[hybrid DFT (HSE06)] RbLiHgF6 in P312, on the lattice of KLiHgF6: calculated VBM–CBM gap = 0.00 eV
[SCAN] Ta₂Nb₃HfC₆ in P3m1: calculated VBM–CBM gap = 0.00 eV
[hybrid DFT (HSE06)] L21 Co₂MnGa, +2% biaxial strain parallel to (111): calculated VBM–CBM gap = 0.00 eV [observed: unstrained Co2MnGa (L2_1 full Heusler, Fm-3m): band gap = 0 eV (metallic, no gap)]
[HSE12] SiSn in P6₃mc: calculated VBM–CBM gap = 1.15 eV
[hybrid DFT (HSE06)] NbAsP in P4/nmm, fixed HfAsP cell: calculated VBM–CBM gap = 0.00 eV
[r2SCAN+rVV10] WTe₂ in R3m: calculated VBM–CBM gap = 1.06 eV [observed: WTe2 (1T', 6-layer polytype): band gap = 0.06 eV (quantum spin Hall monolayer on bilayer graphene/6H-SiC, ARPES)]
[DD-RSH-CAM] CsPH₂ in Imm2: calculated VBM–CBM gap = 4.10 eV
[r2SCAN+rVV10] Mg₂BrI₃ in Pm, uniaxially strained by +1.5% along [010]: calculated VBM–CBM gap = 4.13 eV
[r2SCAN+D3(BJ)] HfSe₃ in P2₁/m, +2.25% shear deformation between [100] and [010]: calculated VBM–CBM gap = 0.44 eV [observed: unstrained HfSe3 (ZrSe3 type, P21/m): optical gap = 1.02 eV (diffuse reflectance spectroscopy)]
[DFT (PBEsol)] MgSn₂Zn₂O₅ in R3m: calculated VBM–CBM gap = 0.00 eV
[BEEF-vdW] NbZn₂Ga in P4/mmm, uniaxially strained by -2.25% along [100]: calculated VBM–CBM gap = 0.00 eV
[PBE0-1/3] In2GaAlO6 in P-6m2, at 5 GPa: calculated VBM–CBM gap = 5.23 eV
[SG4] La₃O₄At in P4/mmm: calculated VBM–CBM gap = 2.78 eV
[SCAN] MgSiO₃ post-perovskite in Cmcm, uniaxial [010] strain of +2%, laterally clamped: calculated VBM–CBM gap = 5.68 eV [observed: unstrained MgSiO3 (enstatite, Pbca): band gap = 8.8 eV (300 K, normal-incidence specular reflectance)]
[hybrid DFT (HSE06)] ZrNi₄Zn in F4̄3m: calculated VBM–CBM gap = 0.00 eV
[PBEsol+D3(BJ)] Sr2STe in P4/mmm, on the lattice of Ba2STe: calculated VBM–CBM gap = 2.07 eV
[hybrid DFT (HSE06)] CrFeCoGaC in Pmmm: calculated VBM–CBM gap = 0.00 eV
[HSEsol] zinc-blende CdSe in F4̄3m, -1.2% biaxial strain parallel to (110): calculated VBM–CBM gap = 1.33 eV [observed: unstrained CdSe (sphalerite, F-43m): band gap = 1.7 eV (300 K, direct)]
[HSE12] InTi₂C in R3m: calculated VBM–CBM gap = 0.00 eV [observed: InTi2C (P63/mmc): band gap = 0 eV (a metal, no gap)]
[evGW@r2SCAN] Y₂S₃ in P3̄m1: calculated VBM–CBM gap = 3.28 eV [observed: Y2S3 (monoclinic, P21/m): band gap = 2.58 eV]
[hybrid DFT (HSE06)] YGa₆AlN₈ in P4̄2m: calculated VBM–CBM gap = 3.08 eV
[hybrid DFT (HSE06)] NbVNi₂ in Imma: calculated VBM–CBM gap = 0.00 eV
[PBEsol0+SOC] Mg₃Hg₃Se₅Te in P3m1: calculated VBM–CBM gap = 0.60 eV
[hybrid DFT (HSE06)] Ta₅W in P3̄m1, at p = 4 GPa: calculated VBM–CBM gap = 0.00 eV
[mBEEF] LaLuSe₃ in Pnma: calculated VBM–CBM gap = 2.27 eV
[r2SCAN0+SOC] rhombohedral Sb₂Te₃ in R3̄m, uniaxially strained by -0.8% along [11̄00]: calculated VBM–CBM gap = 0.51 eV [observed: unstrained Sb2Te3 (layered quintuple-layer structure, R-3m): band gap = 0.2 eV (scanning tunneling spectroscopy)]
[HSE12s] InBSb₂ in P4̄m2, uniaxially strained by -2% along [100]: calculated VBM–CBM gap = 0.00 eV
[hybrid DFT (HSE06)] zinc-blende CdTe, uniaxially strained by +0.5% along [111]: calculated VBM–CBM gap = 1.51 eV [observed: unstrained CdTe (cubic, F-43m): band gap = 1.44 eV (direct)]
[hybrid DFT (HSE06)] Lu3C in Immm, on the lattice of Y3C: calculated VBM–CBM gap = 0.00 eV
[SCAN+rVV10] Ca₄Zn₄S₅Se₃ in P3m1: calculated VBM–CBM gap = 1.69 eV
[DFT (LDA)] AlSiTe in R3̄m: calculated VBM–CBM gap = 0.85 eV
[HSEsol] InTiZnGa in Pmmm: calculated VBM–CBM gap = 0.00 eV